DFT results

[MACE-MPA-0+D3(BJ) (machine-learned potential)] MgTaNbO6 in P42nm, (100) surface, 9.5 Å film: surface energy = 1.24 J/m²
[r2SCAN meta-GGA] fcc Ru: volume = 13.6 Å³ per atom [experiment: Ru (P63/mmc): volume 13.55 Å³/atom (diffraction)]
[DFT (PBEsol)] In3NPAs in P3m1: volume = 22.7 Å³ per atom
[DFT (PBEsol)] TaTiC2 in P4/mmm, (110) surface, 8.8 Å film: mean distance to the nearest neighbour = 2.118 Å, distance between the film's outermost nuclei = 6.662 Å, shortest distance between two atoms = 2.044 Å
[SevenNet-0 (machine-learned potential)] GaAl4P5 in I-4: shear modulus (Hill average) = 30.35 GPa, Young's modulus (Hill average) = 81.09 GPa, elastic constant C11 = 116.9 GPa, elastic constant C12 = 61.99 GPa, elastic constant C13 = 68.04 GPa, elastic constant C33 = 110.7 GPa
[vdW-DF-C09] SnGe2SeTe2 in P3m1, neutral Ge-on-Se antisite, 24-atom cell, from the pure elements (remark: doubtful: it includes the strain energy of another functional's geometry): defect formation energy = 1.60 eV
[DFT-LDA] InGaAl2O6 in Cm: calculated widest gap near the Fermi level = 2.593 eV, calculated gap between filled and empty levels = 2.593 eV
[DFT (PBE)] ZrTiC2 in R-3m, (11-20) surface, 6.4 Å film: surface energy = 3.08 J/m²
[HSE06@PBE] Mo2SeTe3 in P3m1, neutral native Te interstitial (Te_i), 24-atom cell (remark: doubtful: the cells may differ in a second way, such as a distortion that only some of them made, so their differences needn't come from the stated change): calculated widest gap near the Fermi level = 0.842 eV, calculated gap between filled and empty levels = 0.842 eV
[r2SCAN meta-GGA] Ti4Nb3Al9 in P4/mmm, neutral antisite Ti on the Al sublattice (Ti_Al) (next to 8 Al and 4 Ti), 32-atom cell: density of states within about 0.4 eV of the Fermi level = 0.588 states/eV per atom
[CHGNet 0.3.0 (machine-learned potential)] Sc2CSe in R-3m, (11-20) surface, 5.3 Å film: surface energy = 1.17 J/m²
[DFT (PBE)] TaInS2 in P-6m2, (11-20) surface, 8.3 Å film: calculated band gap = 0.00 eV
[HSE06@PBE] zinc-blende SnC, (110) surface, 8.9 Å film, hydrogen-capped: ionization potential = 4.95 eV
[DFT (PBE)] Ag11CuSn4 in Fmm2: density of states within about 0.4 eV of the Fermi level = 0.286 states/eV per atom
[rev-vdW-DF2] rhombohedral Sb in R-3m, Bi at a substitutional site (Bi_Sb), 1 in 32 (remark: doubtful: it includes the strain energy of another functional's geometry): substitution energy = 0.02 eV
[DFT (PBE)] Ni3Zn2Ga in P4/mmm, (110) surface, 7.9 Å film: mean distance to the nearest neighbour = 2.453 Å, distance between the film's outermost nuclei = 6.559 Å, shortest distance between two atoms = 2.370 Å
[DFT-LDA] greenockite (CdS), (10-10) surface, 10.7 Å film: ionization potential = 6.06 eV [experiment: CdS (P63mc): ionisation energy 7.21 eV]
[DFT-LDA] ZrMoS4 in P-6m2, neutral antisite Zr on the Mo sublattice (Zr_Mo), 24-atom cell, from the pure elements (remark: doubtful: it includes the strain energy of another functional's geometry): defect formation energy = -1.41 eV
[MACE-MPA-0+D3(BJ) (machine-learned potential)] PtS2 in P-3m1, ultrathin sheet, 1 layer: energy of formation = -0.30 eV per atom
[MACE-MPA-0 (machine-learned potential)] TiGe2O6 in C2, (001) surface, 5.8 Å film: surface energy = 1.28 J/m²
[DFT-LDA] Zr2In3Al3 in P-4m2, neutral antisite Al on the In sublattice (Al_In) (next to 4 Al, 4 In and 4 Zr), 32-atom cell: density of states within about 0.4 eV of the Fermi level = 0.482 states/eV per atom
[LAK] WMoO6 in Pmc21: mean electron mass = 0.84 electron masses
[HSEsol] 1T-SnSSe: calculated smallest direct gap = 1.978 eV
[DFT-LDA] SnGeO4 in Cmmm: volume = 10.4 Å³ per atom
[HSE06@PBE] Al8SbAs5Bi2 in I-42m: calculated band gap = 1.04 eV
[DFT (PBEsol)] Fe4Co in C2/m (remark: doubtful): volume = 9.8 Å³ per atom
[DFT (PBEsol)] TiCoSi in P-62m: lattice constant a = 5.964 Å, lattice constant c = 3.687 Å
[DFT (PBEsol)] W2MoSi6 in Fmmm: volume = 13.4 Å³ per atom
[r2SCAN meta-GGA] Cd4Zn4Se3Te5 in Pm: energy of formation = -0.63 eV per atom
[MACE-MPA-0 (machine-learned potential)] Sr2SnBiP2 in P4mm: lowest optical phonon at the zone centre (negative if imaginary) = 11.00 cm⁻¹
[r2SCAN meta-GGA] SiSn in Imm2: energy of formation = 0.21 eV per atom
[DFT (PBE)] Ga5As4Sb in Cm, (010) surface, 4.1 Å film: surface energy = 0.41 J/m²